compound, symmetry, system, theory, result, measured
K₃VO₄ (tripotassium orthovanadate), "Pmn2₁, #31", -, r2SCAN, volume 20.1 Å³/atom, K3VO4 (I-42m): volume = 17.82 Å³/atom (diffraction)
SeTeTi, "P3̄m1, #164", -, r2SCAN, volume 25.7 Å³/atom, -
AcCs₂IO₆, "Fm3̄m, #225", -, HSE06, formation energy -1.60 eV/atom, -
As₁₀P₄Sr₃, "P2₁/c, #14", -, r2SCAN+rVV10, "lowest optical vibration at Γ 30 cm⁻¹; highest vibration at Γ, with the longitudinal shift 370 cm⁻¹", -
Cl₂O₂RbTa, "P4/mmm, #123", "gap: HSE06, wavelength: 589, thickness: 500", r2SCAN+rVV10 with independent particles and HSE06's gap, electronic permittivity by independent particles 3.64, -
AlPS₄ (aluminium thiophosphate), "Cmcm, #63", -, optB86b-vdW, volume 22.4 Å³/atom, AlPS4 (P222): volume = 23.99 Å³/atom (diffraction)
Ba2GePoO6, Fm-3m, -, HSE06, volume 14.1 Å³/atom, -
F₃H₃K₂Mg₂, "R3̄m, #166", -, the Bethe-Salpeter equation (on r2SCAN's bands), binding energy of the lowest singlet exciton by the Bethe-Salpeter equation 1.046 eV; height of the first bright exciton above the lowest singlet 0.000 meV; total oscillator strength of the first bright exciton 10.74 per nm³; best-polarised oscillator strength of the first bright exciton 16.1 per nm³; height of the lowest singlet exciton above the lowest triplet 590.4 meV, -